According to DFT (PBE), cubic boron nitride (under biaxial strain of +1% in the (001) plane) has a volume of 6.1 Å^3/atom. Measurements on unstrained BN (F-43m) find a volume of 5.91 Å³/atom (diffraction).

At the DFT (PBEsol) level, Ta2Nb2Si3Ge (Pm) shows a volume of 15.9 Å^3/atom.

According to Stillinger-Weber (force field), CdZnS2 (P3m1) (-3.6% uniaxial strain along [1-100]) has a volume of 21.8 Å^3/atom.

At the r2SCAN meta-GGA level, SrGe2Si2 (P-3m1) shows a volume of 22.9 Å^3/atom.

At the MACE-MPA-0 (machine-learned potential) level, CoPt2NiSi4 (Pm) shows a volume of 13.6 Å^3/atom.

At the DFT (PBEsol) level, Chevrel-phase NaMo6Se8 (at 4 gigapascals) shows a volume of 19.0 Å^3/atom. In experiments on NaMo6Se8 (R-3) at ambient pressure, the volume is 20.66 Å³/atom (300 K, diffraction).

At the PBE+U level, Ag2CoFeF7 (Ima2) shows a volume of 14.1 Å^3/atom.

At the DFT (PBEsol) level, PbSn4S5 (I4/mmm) (+1% uniaxial strain along [001]) shows a volume of 24.2 Å^3/atom.

At the PET-MAD-S 1.6 (machine-learned potential) level, W2MoGe3Si3 (I4mm) (+2% biaxial strain in the (001) plane) shows a volume of 14.6 Å^3/atom.

According to DFT-LDA, MnNiAl2 (P4/mmm) has a volume of 11.8 Å^3/atom.

According to PET-OMAD-S (machine-learned potential), WTeReO9 (P3m1) has a volume of 14.5 Å^3/atom.

At the PET-OMat-S+D3(BJ) (machine-learned potential) level, YAlSe3 (P63/mmc) shows a volume of 25.1 Å^3/atom.

At the DFT (PBE) level, CoAuGe2 (Pmn21) (-3% uniaxial strain parallel to [100]) shows a volume of 16.0 Å^3/atom.

According to DFT (PBE), L12 titanium trialuminide (Pm-3m) has a volume of 15.8 Å^3/atom.

At the DFT (PBE) level, PbAs2Sb2O9 (I4/mmm) (at 2.5 gigapascals) shows a volume of 15.0 Å^3/atom.

At the PET-OMat-S (machine-learned potential) level, ilmenite zinc metastannate shows a volume of 11.9 Å^3/atom.

According to PET-OMat-S (machine-learned potential), Ga2AsSb (P3m1) has a volume of 26.9 Å^3/atom.

According to DFT (PBE), YAlO3 (R-3c) (-1.5% biaxial strain in the (0001) plane) has a volume of 10.1 Å^3/atom. Measurements on unstrained YAlO3 (P63/mmc) find a volume of 12.34 Å³/atom (diffraction).

At the SevenNet-0 (machine-learned potential) level, CrFeHgZn (P4mm) (at 8 gigapascals) (remark: not the ground state) shows a volume of 14.0 Å^3/atom.

According to vdW-DF-cx, CaY (Pm-3m) has a volume of 34.1 Å^3/atom.

At the EAM (force field) level, B2 AlPt (Pm-3m) shows a volume of 15.4 Å^3/atom.

At the MACE-MPA-0 (machine-learned potential) level, NiZn (R-3m) shows a volume of 12.2 Å^3/atom. In experiments on NiZn (Pm-3m), the volume is 12.30 Å³/atom (diffraction).

At the DFT-LDA level, In2BSbAs2 (Imm2) (under biaxial strain of -1.5% in the (001) plane) shows a volume of 23.6 Å^3/atom.

According to PET-OMat-S (machine-learned potential), LaBiGa2O6 (P4/mmm) (at 3 gigapascals) has a volume of 11.7 Å^3/atom.

According to SCAN, ZrHg3 (Pm-3m) has a volume of 21.1 Å^3/atom. Experimentally, it has a volume of 20.79 Å³/atom (diffraction).

At the PET-OMat-S (machine-learned potential) level, BaSnPCl (R3m) shows a volume of 34.1 Å^3/atom.

According to PET-MAD-S 1.6 (machine-learned potential), CuGaW2O8 (C2/c) (under biaxial strain of +2% in the (100) plane) has a volume of 11.0 Å^3/atom.

At the SevenNet-0 (machine-learned potential) level, LiNi6In3Sb3 (P-6m2) shows a volume of 16.6 Å^3/atom.

At the DFT (PBE) level, Ag3Au5 (I4/mmm) shows a volume of 17.8 Å^3/atom.

At the DFT (PBE) level, CsCl-type AlRu shows a volume of 13.6 Å^3/atom. In the lab, AlRu (Pm-3m) shows a volume of 13.39 Å³/atom (diffraction).

At the DFT (PBEsol) level, TiSiO4 (Pmc21) shows a volume of 18.7 Å^3/atom.

At the DFT (PBE) level, In2AlN3 (Cmc21) (at 10 gigapascals) shows a volume of 13.2 Å^3/atom.